Calculated properties

Crystal	Symmetry	Case	Method	Remark	Result	measured
rock-salt YSb	-	(100) surface	r2SCAN+rVV10	-	γ_surf 0.7 J/m2	-
K2CuP2O7	P-42_1m, no. 113	-	r2SCAN+rVV10	-	net magnetic moment μ 0.0 μB/atom	-
CuTaO3	C2/m	-	r2SCANh	-	calculated E_gap 2.6 eV	CuTaO3 (R-3c): band gap = 2.23 eV (powder, diffuse reflectance)
dolomite-type SrSn(BO3)2	R-3, no. 148	-	PBEsol, at 300 K with vibrations	-	V(300 K) from PBEsol including phonons 11.99 A^3/atom	volume = 11.82 Å³/atom (diffraction)
CsK3Se	P6_3/mmc, no. 194	-	PBE	-	net magnetic moment μ 0.0 μB/atom	-
LaYSi2O7	C2, no. 5	-	r2SCAN	-	E_form -3.5 eV/atom	-
NbNi2	Fd-3m, no. 227	-	r2SCAN	-	E_form -0.2 eV/atom	-
LiBC2O6	Pnn2, no. 34	-	PBE0	-	calculated min. direct gap 8.46 eV; crystallographic density Dx 2.32 g cm⁻³	-
CaGa2Te4	I-4, no. 82	-	r2SCAN+rVV10	-	calculated E_gap 1.8 eV	-
ordered Rb0.5K1.5S	Pn-3m, no. 224	-	HSE06	-	calculated min. direct gap 3.10 eV	-
VNi6Rh	Cmmm	-	r2SCAN	-	E_form -0.1 eV/atom	-
CuAl2Se3Br	Cm, no. 8	-	r2SCAN+rVV10	-	calculated E_gap 1.6 eV	-
YCu6O8Cl	Fm-3m, no. 225	-	r2SCAN	-	calculated energy gap Eg of the lithium-filled host 0.70 eV	-
HfZr2Rh3Bi3	Imm2, no. 44	-	HSE06	-	calculated E_gap 1.3 eV	-
KRhS2	R-3m, no. 166	-	r2SCAN	-	r2SCAN-calculated ε_inf 8.72	-
LuSc2Hf6	C2/m, no. 12	-	r2SCAN	-	net magnetic moment μ 0.0 μB/atom	-
Au2SnBi	P-6m2, no. 187	-	r2SCAN	-	shear modulus μ 16 GPa; tensile modulus 44 GPa	-
LiNiCrF6	P4_2nm, no. 102	-	r2SCAN+U	-	degree of spin polarisation of a current flowing in the best direction 0.0 %; maximum altermagnetic splitting ΔE_max 0.00 eV; average altermagnetic spin splitting 0.000 eV; E(lowest non-altermagnetic order) − E(lowest altermagnetic order) -0.6 meV per magnetic atom	-
V4Ir4Be2Ge3	R3m, no. 160	treated as non-magnetic	r2SCAN	-	crystallographic density Dx 10.50 g cm⁻³; cohesive energy per atom 5.60 eV/atom	-
SrMg2MnH8	P-3m1, no. 164	-	r2SCAN	-	net magnetic moment μ 0.0 μB/atom	-
CdAl4Sb4S	R3m	-	r2SCAN+rVV10	-	mean atomic volume 28 A^3/atom	-
Fe(OH)Cl	Cmc2_1, no. 36	-	r2SCAN+U+rVV10	the magnetic order is undecided	maximum atomic magnetic moment μ_max 3.47 μB; magnetization 0.90 T; energetic preference for ferromagnetism over the lowest-lying alternative ordering 0.0 meV per magnetic atom	-
PbBiO2F	P-1, no. 2	-	r2SCAN	-	mean atomic volume 18 A^3/atom	-
LiIrGe4	I4/mcm	-	r2SCAN	-	net magnetic moment μ 0.0 μB/atom	-